Calculated properties

compound  symmetry  system  functional  result  expt.
octalithium plumbate (Li8PbO6)  R-3  -  LAK  average electron effective mass 0.75 mₑ  -
LiAgF2  Pmn21  -  PBE  lowest zone-center optical phonon frequency (negative if imaginary) 14.47 cm⁻¹; mean high-frequency relative permittivity 3.013; directionally averaged long-wavelength refractive index 1.736  -
cadmium telluride (CdTe)  Fm-3m  in the MnTe lattice  PBE  ⟨vF⟩ 6.697 10⁵ m/s; polycrystalline shear modulus in the Voigt-Reuss-Hill approximation 30.95 GPa; VRH Young's modulus 84.80 GPa; elastic constant C11 209.6 GPa; elastic constant C12 58.21 GPa; elastic constant C44 15.28 GPa  unstrained CdTe (F-43m): shear modulus = 14.2 GPa, Young's modulus = 37.3 GPa
Ti7V  P-6m2  +2% biaxial strain in the (0001) plane  MEAM (force field)  average volume per atom 17.5 Å^3/atom  -
Nb3Hf5  Pm  at 10 gigapascals  LDA  mean density of states in a window of roughly ±0.2 eV centred on EF 1.084 states/eV per atom  -
ordered Sn0.5Ge0.25Si0.25  P-4m2  uniaxial [110] strain of -1%  PET-OMAD-S (machine-learned potential)  average volume per atom 27.6 Å^3/atom  -
chalcopyrite silver aluminum disulfide  -  -  PBE  average volume per atom 21.6 Å^3/atom  volume = 20.80 Å³/atom (diffraction)
NiFe2  P-3m1  biaxially strained by +2% in the (0001) plane, cell otherwise fixed  PBE  computed energy gap 0.00 eV  -
NiCuO4  -  two-dimensional structure  PBEsol  average nearest-neighbour interatomic distance 1.852 Å; height difference Δz between the highest and lowest atoms 1.945 Å; unit-cell parameter a 2.804 Å; b 4.971 Å; average distance from the Cu site to its 6 nearest neighbors 1.928 Å  -
GeSi2O6  C222  -0.5% biaxial strain in the (001) plane  HSE06@PBE  computed energy gap 6.57 eV  -
NbSSe  P-6m2  -  PBE+D3(BJ)  formation enthalpy -1.00 eV per atom  -
TlAgTeO3  Iba2  +2.25% shear, axes [100] and [010]  r²SCAN  average electron effective mass 0.57 mₑ  -